Calculated properties

With MACE-MPA-0 (machine-learned potential), we obtain for BaAl2HfO6 in P4/mmm (remark: without LO-TO splitting) a top zone-centre optical mode of 842 cm^-1.
With MACE-MPA-0 (machine-learned potential), we obtain for KScRu2O6 in Amm2 (remark: without LO-TO splitting) a top zone-centre optical mode of 682 cm^-1.
With PBE+rVV10L, we obtain for α-stannous oxide (under biaxial strain of -2.25% in the (001) plane) (remark: without LO-TO splitting) a top zone-centre optical mode of 484 cm^-1.
With DFT-PBEsol, we obtain for SrGa2 in P6/mmm (+1.6% uniaxial strain along [1-100]) (remark: without LO-TO splitting) a top zone-centre optical mode of 222 cm^-1.
As measured, unstrained GaSb (zinc blende, F-43m) has a highest zone-centre phonon of 225.6 cm⁻¹ (Raman scattering). With DFT (LDA), we obtain for gallium antimonide ((110)-plane biaxial strain: +2.4%, cell clamped out of plane) (remark: without LO-TO splitting) a top zone-centre optical mode of 215 cm^-1.
Calculations on CrMnAs2 in No. 58 with SevenNet-l3i5 (machine-learned potential) (remark: without LO-TO splitting) yield a top zone-centre optical mode of 230 cm^-1.
Calculations on Ir2Pd in I4/mmm (+0.8% biaxial strain in the (001) plane) with PET-OMat-S (machine-learned potential) (remark: without LO-TO splitting) yield a top zone-centre optical mode of 189 cm^-1.
In the lab, AlAs (zinc blende, F-43m) shows a highest zone-centre phonon of 363 cm⁻¹ (Raman). With DFT-PBEsol, we obtain for B8 aluminum arsenide (remark: without LO-TO splitting) a top zone-centre optical mode of 383 cm^-1.
Calculations on SnCdSi2O6 in C2/c with DFT-PBEsol (remark: without LO-TO splitting) yield a top zone-centre optical mode of 993 cm^-1.
Calculations on TaNb3N4 in Pmm2 with MACE-MPA-0+D3(BJ) (machine-learned potential) (remark: without LO-TO splitting) yield a top zone-centre optical mode of 546 cm^-1.
With DFT-PBE, we obtain for MgZn3Bi2S in P4/mmm (remark: without LO-TO splitting) a top zone-centre optical mode of 254 cm^-1.
In the lab, BaTiO3 (R3m) shows a highest zone-centre phonon of 522 cm⁻¹ (single crystal, Raman scattering). Calculations on rhombohedral BaTiO3 in R3m with DFT-PBE (remark: without LO-TO splitting) yield a top zone-centre optical mode of 540 cm^-1.